Calculated properties

* manganese monotelluride (Cmc2<sub>1</sub>, No. 36), biaxially strained by -1.2% in the (100) plane: HSE06 calculated band gap 2.98 eV [lab value: MnTe (P63/mmc): band gap 1.3 eV (roughly, an indirect gap, at liquid-helium temperature, on a bulk sample)]
* ZrW<sub>2</sub>Mo<sub>2</sub>C<sub>5</sub> (P3m1, No. 156): OFR2 D(E) averaged from about 0.2 eV below to about 0.2 eV above E<sub>F</sub> 0.383 states/eV per atom